Simulation summary

## CsMgPt5P2 (space group #123), (001)-oriented surface, another cut
r²SCAN+rVV10 results
surface energy σ: 0.79 J m⁻²

## GaAs, doped with 10^18.5 cm⁻³ Zn, grown at 850 °C with anion share 0
HSE (33% exact exchange) with charged-cell correction results
acceptor level E_A: 0.0236 eV

## Si at +0.35% strain with dopant density N_Ga = 1 × 10¹⁶ cm⁻³
VASP (PBEsol) results
E_bind: 42.4 meV
RMS radius: 2.56 nm

## ScAlO3 perovskite (space group Pnma)
r²SCAN+rVV10 results
magnetic moment: 0.00 μB per atom

## Pt3Sn/Ir/Re(0001) at +1% strain, 250 °C
VASP (RPBE) results
min. ΔE_ex with the 2nd layer: 1.00 eV
adsorption energy of CO: -0.769 eV
C-O stretch freq. (CO, top site): 2068 1/cm

## TiAuAl (space group #194)
r2SCAN results
atomic volume: 16.4 Å³/atom

## Zr2ON2 (space group Iba2), Sc on Zr's site
the study of a defect (r²SCAN, against HSE06's band edges, with one trapped carrier's self-interaction removed) results
defect formation energy at mid-gap under the most favorable growth conditions: 1.40 eV
E_peak of the acceptor emission: 2.30 eV
classical barrier for nonradiative carrier capture: 3.17 eV

## LiPt3B (space group #189)
r2SCAN results
atomic volume: 14.5 Å³/atom
experiment: volume 13.63 Å³/atom (diffraction)

## La3Rh4Ge4 (space group #139), (001)-oriented surface
r2SCAN results
surface energy σ: 0.43 J m⁻²

## Mo3N2S6 (space group #38), (100)-oriented surface
r²SCAN+D4 results
surface energy σ: 0.04 J m⁻²

## KBCl4 (space group #4)
r²SCAN+rVV10 results
enthalpy of formation: -1.59 eV per atom

## TlCuS (space group P4/nmm)
HSE06+D3 results
enthalpy of formation: -0.33 eV per atom
experiment: formation enthalpy -0.3051 eV/atom (298 K, EMF of cells with a Cu+ solid electrolyte)

## Co4Zn5Ge3 (space group #99), (001)-oriented surface
RPBE results
remark: relaxed again to a volume 9% larger than its try's
DFT-RPBE adsorption energy E_ads of C: 3.74 eV
ΔE_CH3* (RPBE): 0.60 eV
ΔE(*C) − ΔE(*CH3) (GGA-RPBE): 3.14 eV

## Gd3CoNi (space group C2/m)
r2SCAN results
atomic volume: 23.3 Å³/atom
experiment: volume 23.03 Å³/atom (296 K, diffraction)

## Ag2TeCl6 (space group #162)
r²SCAN+rVV10 results
enthalpy of formation: -0.72 eV per atom

## ScGaO3 (space group #148)
r2SCAN results
magnetic moment: 0.00 μB per atom

## Na3ScBr6 (space group #146)
r²SCAN+rVV10 results
magnetic moment: 0.00 μB per atom

## GaNbO4 (space group C2/m)
HSE06 results
calculated E_g: 5.14 eV

## EuCu4As2 (space group #166)
PBEsol results
PBEsol E_g of the non-f bands at the Hubbard-I valence: 0.0 eV

## Bi2O2S (space group Pnnm), (010) surface
band alignment in G0W0 (on r²SCAN's bands) results
ionization energy (G0W0): 6.24 eV
electron affinity χ of the lowest-energy surface from G_0W_0: 4.62 eV

## threefold vacancy in ZrO2 at Δμ(O) = −4 eV
VASP (PBEsol, Makov-Payne) results
E_rel (first electron): 0.931 eV
first-electron optical trap depth: 1.99 eV
effective correlation energy U_eff: 0.455 eV
E_bind: 0.000 eV

## NaYO2 (space group R-3m)
evGW0 from r²SCAN results
minimum direct band gap (evGW0): 7.17 eV

## Y5AgSn2 (space group #63), (001)-oriented surface
r2SCAN results
surface energy σ: 1.01 J m⁻²

## Sr2SbI (space group #166)
HSE06 results
calculated E_g: 1.73 eV

## TiNi2P2 (space group #164), (0001)-oriented surface
learned potential, on a structure that it relaxed and DFT didn't results
E_ads(H) (MLIP relaxation and energy): -0.06 eV
MLIP adsorption energy of OH (MLIP-relaxed structure): 0.32 eV
adsorption energy difference E_ads(H) − E_ads(OH) from MLIP relaxations: -0.37 eV

## BaDyCuTe3 (space group #63)
r²SCAN+rVV10 results
lowest formation energy of an A_B + B_A antisite defect pair: 2.12 eV

## Ba2CuFeO5 (space group #26)
r²SCAN+U results
atomic volume: 14.1 Å³/atom

## Y3Sn (space group Pm-3m)
PBE results
enthalpy of formation: -0.41 eV per atom

## LaPtGeSi2 (space group #107)
r2SCAN results
atomic volume: 19.1 Å³/atom

## BaGe2 (space group #191)
r²SCAN+rVV10 results
atomic volume: 27.9 Å³/atom
experiment: BaGe2 (I41/amd): volume 27.93 Å³/atom (diffraction)

## Ni9S10 (space group #164), (0001)-oriented surface, no spin
PBE results
surface energy σ: 0.01 J m⁻²

## K2Sn2O3 (space group I213), interstitial H
r²SCAN, against HSE06's band edges results
donor level below the CBM: 1.18 eV
interstitial hydrogen acceptor energy E_A − E_V: 0.67 eV
ionisation energy of the defect's deepest level with respect to the closer band edge: 0.67 eV